DFT results

## MoSi3C4 in P-43m
PET-OMat-S (machine-learned potential) results
remark: not the ground state
v_t (polycrystal): 4.907 km s⁻¹
Debye temperature (elastic): 726.4 K

## Ge2Si in Cmcm, (001) surface, 13.1 Å film, hydrogen-capped
DFT-PBE results
nucleus-to-nucleus film thickness excluding hydrogen atoms: 10.64 angstrom
minimum pair distance r_min (H atoms omitted): 2.381 angstrom

## NiSi, (001) thin film, ~11 Å thick, outermost Ni replaced by Pd
DFT-PBE results
mean density of states in a window of roughly ±0.2 eV centred on E_F: 0.373 states/eV per atom

## ordered Zr0.5Hf0.5O2(100) slab in I-4m2, t_film = 6.0 Å
DFT-PBE results
γ_surf: 0.9 J/m^2

## Cs2RbTaO8 in I-42m
DFT (LDA) results
elastic stiffness constant C44: 10.02 GPa
frequency of the highest optical mode at Γ in the computed cell: 920.1 cm⁻¹
energy relative to the composition-weighted average of Rb3TaO8 and Cs3TaO8 in their I-42m forms: 7.755 meV atom⁻¹
Poisson's ratio (Voigt–Reuss–Hill average): 0.354
polycrystalline longitudinal elastic wave velocity v_l: 3.229 km s⁻¹
v_t (polycrystal): 1.536 km s⁻¹

## WSSe in P-3m1
DFT-PBE results
calculated band-gap energy: 0.7 eV
expt.: WSSe (P3m1): optical gap 1.9 eV (film, 1 layer, 0 K, photoluminescence)

## InGa2SbBi2 in P3m1
DFT (LDA) results
mean density of states in a window of roughly ±0.4 eV centred on E_F: 0.112 states/eV per atom

## AgO, (101) thin film, ~8 Å thick, outermost O replaced by N
DFT-PBEsol results
WF: 5.5 eV

## Sb2SeTe2 in R-3m, two-dimensional (2D) nanosheet, number of layers: 2
HSEsol results
ionization energy: 5.4 eV

## ordered InGa0.5Al0.5O3 in Cm
DFT (LDA) results
calculated largest eigenvalue gap in the neighborhood of the Fermi level: 1.668 eV
calculated energy gap between occupied and unoccupied states: 1.668 eV

## ordered Ge0.875Si0.125 in P3m1
DFT-HSE06 results
calculated largest eigenvalue gap in the neighborhood of the Fermi level: 0.765 eV
calculated energy gap between occupied and unoccupied states: 0.765 eV

## ordered AlP0.5As0.5(11-20) slab in P3m1, t_film = 7.9 Å
DFT-PBE results
CBM depth below vacuum: 3.8 eV

## ordered Cd0.5Hg0.5Br2 in P-4m2, +2% biaxial strain in the (001) plane
DFT-PBE results
calculated largest eigenvalue gap in the neighborhood of the Fermi level: 1.639 eV
calculated energy gap between occupied and unoccupied states: 1.639 eV

## ordered LaMg0.75Zn0.25 in Im-3m, neutral Mg vacancy, 32-atom supercell, referenced to the pure elements
DFT-PBE results
energy of formation: 1.0 eV

## ordered InP0.25As0.5Sb0.25 in P3m1, Ge replacing P, 1 in every 4 substituted
LAK results
remark: doubtful: it includes the strain energy of another functional's geometry
substitutional energy: 1.2 eV

## ordered Li0.5Na0.5AgO in C2/c, neutral Li vacancy, 24-atom supercell, referenced to the pure elements
PBE+D3 results
remark: doubtful: it includes the strain energy of another functional's geometry
energy of formation: 4.1 eV

## InSb in P3m1
DFT-PBE results
length of lattice vector a: 4.681 angstrom
lattice parameter c: 7.699 angstrom

## CuInSSe in P3m1
DFT-PBEsol results
elastic stiffness constant C13: 43.16 GPa
elastic stiffness constant C33: 109.9 GPa
elastic stiffness constant C44: 14.89 GPa
Poisson's ratio (Voigt–Reuss–Hill average): 0.373
polycrystalline longitudinal elastic wave velocity v_l: 4.040 km s⁻¹
v_t (polycrystal): 1.817 km s⁻¹

## B3N2P(010) slab in Cm, t_film = 6.7 Å
DFT-PBE results
CBM depth below vacuum: 5.6 eV

## TiMoAg2Al4 in P4/mmm, Ta replacing Mo, 1 in every 4 substituted
DFT-PBEsol results
mean density of states in a window of roughly ±0.4 eV centred on E_F: 0.674 states/eV per atom
spin polarization ratio near the Fermi energy: 16.45 %
total magnetic moment per cell: 6.875 Bohr magnetons
largest on-site spin moment: 0.771 Bohr magnetons

## chalcopyrite CuGaSe2
DFT-PBE results
length of lattice vector a: 5.692 angstrom
lattice parameter c: 11.27 angstrom
expt.: a = 5.61 Å (chalcopyrite, 300 K)

## TiHfCN(11-20) slab in R3m, t_film = 6.3 Å
DFT-PBE results
WF: 3.4 eV

## Ge2SiC in Pmm2, P replacing C, dopant: P, 25%
DFT-r2SCAN results
remark: doubtful: the cells may differ in a second way, such as a distortion that only some of them made, so their differences needn't come from the stated change
length of lattice vector a: 3.652 angstrom
b-axis lattice constant: 3.684 angstrom
lattice parameter c: 5.093 angstrom
mean distance between the dopant and its 4 nearest neighbours: 2.447 angstrom
change in average atomic volume: 7.615 %

## HfSSe, sheet
DFT-PBEsol results
length of lattice vector a: 3.653 angstrom
thickness d from the bottommost to the topmost atom: 3.021 angstrom

## ordered TiNCl0.5Br0.5 in Pmm2
DFT-HSE06 results
calculated direct gap E_g,dir: 1.593 eV

## TaZrN, (100) thin film, thickness ≈ 8 Å
AM05 results
mean density of states in a window of roughly ±0.2 eV centred on E_F: 0.811 states/eV per atom

## Mo3CrN4 in P-6m2, neutral Cr on the Mo site (site 2 of 2), 32-atom simulation cell
DFT-PBE results
mean density of states in a window of roughly ±0.4 eV centred on E_F: 0.574 states/eV per atom
spin polarization ratio near the Fermi energy: 0.38 %

## Ge2Si2C in R3m
PET-MAD-S 1.6 (machine-learned potential) results
B_0: 98 GPa

## δ-GaSe
DFT (LDA) results
electron band mass: 0.09 m0
expt.: GaSe (phase not stated): electron mass 0.17 m_e (in the basal plane, direct-gap conduction band minimum)

## zincblende Si0.5Ge0.5(110) slab, 3.9 Å thick hydrogen-passivated film
PW91 results
calculated direct gap E_g,dir: 2.174 eV

## zincblende AlAs(110) slab in F-43m, t_film = 22.3 Å
DFT-PBE results
calculated direct gap E_g,dir: 1.573 eV
expt.: bulk AlAs (zincblende, F-43m): smallest direct gap 3.14 eV (300 K, transmission)

## HfNbCN in P3m1, S substituting for N, 1 in 9
DFT-PBEsol results
mean density of states in a window of roughly ±0.4 eV centred on E_F: 0.228 states/eV per atom